DFT results

DFT (PBEsol) gives a (11-20)-oriented surface of FrOsF6 (R-3) (12.1 Å film) a net spin moment of 0.4 μB per atom.

optB88-vdW gives the point defect Ge(Si) (6-fold site) in BaAu6Si8 (R-3) (1 in 16) a D(E) averaged from about 0.4 eV below to about 0.4 eV above E_F of 0.363 states/eV per atom.

hybrid DFT (HSE06) gives CoNi3 (P-6m2) (remark: doubtful: it includes the strain energy of another functional's geometry) an E_f of 0.0 eV per atom.

HISS predicts that a (110)-oriented surface of Y4AgIn (P4/mmm) (10.0 Å film) has a calculated band gap of 0.0 eV.

DFT (r2SCAN) gives the point defect Bi(Sn) in MgCu2SnTe4 (I-42m) (1 in 4) a calculated E_gap (HOMO-LUMO) of 0.000 eV.

r²SCAN+SOC gives a (001)-oriented surface of BaIr4Si4 (I4/m) (6.1 Å film) an E_vac − E_F of 4.4 eV.

DFT (PBEsol) predicts that NiAs-type titanium monosulfide has a volume of 14 Å³ per atom. When it is measured, the volume is 15.18 Å³/atom (diffraction).

rev-vdW-DF2 predicts that Ta2NbW3Al2 (C2) (remark: doubtful: it includes the strain energy of another functional's geometry) has a mixing energy relative to Ta3W3Al2 and Nb3W3Al2 in the R32 structure of 0.403 meV/atom.

hybrid DFT (HSE06) gives the point defect Sb(Ge)[0] in Hf2GeSb (P6_3/mmc) (32-atom cell, from the pure elements) (remark: doubtful: it includes the strain energy of another functional's geometry) an E_form of 0.5 eV.

hybrid DFT (HSE06) predicts that a (111)-oriented surface of Ni8N (Fm-3m) (16.4 Å film) has a maximum local spin moment of 0.995 μB.

DFT (PBEsol) predicts that Na4HgP2 (R-3m) has a lattice parameter a of 4.970 angstrom, a c of 25.39 angstrom, a ρ of 3.251 g cm⁻³, a ⟨d_NN⟩ of 2.684 angstrom and a shortest interatomic distance of 2.384 angstrom. In experiments on it, a = 5.008, c = 25.447 Å (diffraction).

hybrid DFT (HSE06) predicts that MgCuAs (P6_3mc) has a calculated band gap of 0.3 eV.